With HSE06+D3(BJ), we obtain for orthorhombic C5H10CdN4O4S2 [P212121] (under 6 GPa) (remark: doubtful) a hole mass (harmonic mean over directions) of 3.243 m_e.
With r2SCAN+SOC, we obtain for orthorhombic YScTi2V2Ir4 [C222] (-4.5% equibiaxial strain in (001)) a density of states within about 0.2 eV of the Fermi level of 0.576 states/eV per atom.
Calculations on tetragonal CO2 (carbon dioxide) [P42/mnm] (under 6 GPa) with HSE06+D3 (remark: without LO-TO splitting) yield a highest zone-center phonon of 2447 cm-1. In the lab, CO2 (alpha-CO2 (cubic), Pa-3) shows a highest zone-centre phonon of 2344 cm⁻¹ (film, 65 K, infrared transmission spectroscopy).
Calculations on PdAu2Al4 [R-3m] with SevenNet-l3i5 (machine-learned potential) (remark: without LO-TO splitting) yield a highest zone-center phonon of 277 cm-1.